Calculated properties

MnFe3Ga4 (space group R3) by r²SCAN → magnetic moment 1.2 Bohr magnetons per atom
scheelite-type ZrGeO4, -1% (001) biaxial strain by HSE06 → calculated electronic band gap 5.9 eV
Mn5Ga2Ge (space group I-4m2) by PET-OMat-S (machine-learned potential) (remark: not the ground state) → ΔH_f -0.1 eV per atom
RaNiCl6 (space group R-3m) by r²SCAN (remark: doubtful: the gap is so narrow that the bands may be inverted) → effective mass of electrons 0.70 m₀
Ba3Ga4Si2 (space group C2/m) by SevenNet-l3i5 (machine-learned potential) → lowest Γ-point phonon frequency excluding acoustic modes (imaginary reported as negative) 38.20 cm^-1
V6GePb (space group Pm-3), pressure: 6 GPa by MVS → near-Fermi-level density of states (DOS, window half-width ≈ 0.2 eV) 1.405 states/eV per atom
anatase TiO2 (space group I41/amd), -1% biaxial strain in the (001) plane by GFN1-xTB (tight binding) → V/N 10 A^3/atom [measured: unstrained TiO2 (I41/amd): volume 11.37 Å³/atom (298 K, diffraction)]
Au4Ga4TeSe7 (space group Pm) by SevenNet-l3i5 (machine-learned potential) → ΔH_f -0.4 eV per atom
VMoS4 (space group C2/m) by vdW-DF2 (remark: doubtful: it includes the strain energy of another functional's geometry) → ΔH_f -0.9 eV per atom
Hf3VCo2Ge3 (space group Amm2) by LDA (remark: doubtful: it includes the strain energy of another functional's geometry) → ΔH_f -0.7 eV per atom
antiperovskite Sr3SnO by GGA-PBEsol → VRH shear modulus G 38.91 GPa, E_VRH 92.22 GPa, elastic tensor component C11 96.12 GPa, elastic tensor component C12 25.16 GPa, elastic tensor component C44 41.38 GPa, Voigt-Reuss-Hill Poisson ratio ν_VRH 0.185
Eu2CuH6 (space group P-3m1) by GGA-PBEsol → magnetic moment 1.5 Bohr magnetons per atom
Cs3TaSeTe3 (space group R3m) by GGA-PBEsol → V/N 45 A^3/atom
Ca4NiS6 (space group R-3c) by HSE06 → calculated direct gap E_g,dir 1.008 eV
Be2Zn2STe3 (space group R3m), [11-20], [0001] shear strain component = +2.25% by HSE06 → calculated direct gap E_g,dir 1.677 eV, E_strain 1.104 meV atom⁻¹, stress in shear 0.674 GPa
InN (space group P-6m2) by GGA-PBEsol → near-Fermi-level density of states (DOS, window half-width ≈ 0.2 eV) 0.190 states/eV per atom, avg. Fermi velocity v_F 3.905 10⁵ m/s
IrSeBr (space group Pmmn), pressure: 3 GPa by rVV10 → V/N 22 A^3/atom
Rb2FeBr5 (space group I4mm) by GGA-PBEsol (remark: not the ground state) → V/N 35 A^3/atom
ScSeF (space group P63mc) by GGA-PBEsol (remark: without LO-TO splitting) → highest-frequency Γ mode without LO–TO splitting 361 cm^-1
CoAu4Mg3 (space group I4/mmm) by PBEsol+SOC → magnetic moment 0.2 Bohr magnetons per atom
Cd4Zn4Se7Te (space group P3m1) by HSE06 → calculated electronic band gap 0.7 eV
Al4As3Sb (space group R3m), -1% uniaxial strain along [0001] by HSEsol → calculated direct gap E_g,dir 1.461 eV, directionally averaged hole effective mass (harmonic mean) 0.270 m₀
La6CoSn2 (space group P-62m) by GGA-PBEsol → lowest Γ-point phonon frequency excluding acoustic modes (imaginary reported as negative) 38.05 cm^-1
MnCr2Co5 (space group Cmmm) by GGA-PBEsol → θ_D from elastic constants 667.6 K
In3Ga4BSb8 (space group P3m1), under uniaxial strain of -2.4% in the [11-20] direction by r²SCAN → a 4.362 Å, unit cell dimension c 29.11 Å, theoretical density 5.661 g/cc, average distance from each atom to its closest neighbor 2.625 Å, minimum first-shell distance around Sb 2.320 Å, maximum first-shell bond length around antimony 2.825 Å
Ir2HgGa (space group P4/mmm) by r²SCAN (remark: doubtful) → near-Fermi-level density of states (DOS, window half-width ≈ 0.4 eV) 0.565 states/eV per atom
Mg4NiRhPd2Sb4 (space group I222), on the lattice of Mg4NiRhCo2Sb4 by HISS → near-Fermi-level density of states (DOS, window half-width ≈ 0.4 eV) 0.334 states/eV per atom
Ag2Se3 (space group Immm) by RPA@r2SCAN → ΔH_f 0.1 eV per atom
Cs2AlGaC4O12 (space group P-1), under uniaxial strain of -1% in the [100] direction by r²SCAN → strong-absorption onset (α = 10 μm⁻¹) 5.891 eV, spectral reflectance at 589 nm 6.423 %, index of refraction at 589 nm 1.679, optical constant k at λ = 589 nm 0.000, index of refraction at 193 nm 2.002, optical constant k at λ = 193 nm 0.279
C16Co2F24Se8 (space group P-1) by r²SCAN → largest local magnetic moment (spin contribution) 1.039 Bohr magnetons
Ti3Cr3CN5 (space group P3m1) by AM05 → magnetic moment 0.5 Bohr magnetons per atom
BaSb2O6 (space group P-31m), on the lattice of PbSb2O6 by GGA-PBEsol → static relative permittivity 9